Computed values

Q: What does r2SCAN+U give for orthorhombic K2FeTiO4 in Pca2_1?
A: The shear modulus is 21 GPa and the Young's modulus is 55 GPa.

Task: estimate the DFT-r2SCAN result for orthorhombic ZrIr in Pmma.
Answer: shear modulus 52 GPa and Young's modulus 144 GPa

Q: What does DFT-r2SCAN give for cubic Nb3Rh4Sb4 in P-43m?
A: The shear modulus is 39 GPa and the Young's modulus is 107 GPa.

Q: What does DFT-r2SCAN give for tetragonal ZnIn4As4Te in I-4?
A: The shear modulus is 27 GPa and the Young's modulus is 70 GPa.

Q: What does r2SCAN+U+rVV10 give for MnAl2O4 spinel?
A: The shear modulus is 84 GPa and the Young's modulus is 221 GPa.
In the lab, it shows a shear modulus of 88.7 GPa (single crystal, Brillouin scattering).

Q: What does DFT-r2SCAN give for orthorhombic LiCa2YSeS3 in Pnma?
A: The shear modulus is 34 GPa and the Young's modulus is 82 GPa.

Q: What does r2SCAN+rVV10 give for FrPaS3 in Pm-3m?
A: The shear modulus is 37 GPa and the Young's modulus is 95 GPa.

Q: What does r2SCAN+U give for γ-Fe2WO6?
A: The shear modulus is 85 GPa and the Young's modulus is 224 GPa.

Q: What does r2SCAN+U give for monoclinic ScMo2O6 in P2_1?
A: The shear modulus is 96 GPa and the Young's modulus is 250 GPa.

Q: What does r2SCAN+rVV10 give for monoclinic Y4MnS7 in Cm?
A: The shear modulus is 39 GPa and the Young's modulus is 100 GPa.

Task: estimate the r2SCAN+rVV10 result for rhombohedral Bi2SeCl in R-3m.
Answer: shear modulus 12 GPa and Young's modulus 31 GPa

Task: estimate the DFT-r2SCAN result for tetragonal V6ReFe in I4/mmm.
Answer: shear modulus 92 GPa and Young's modulus 238 GPa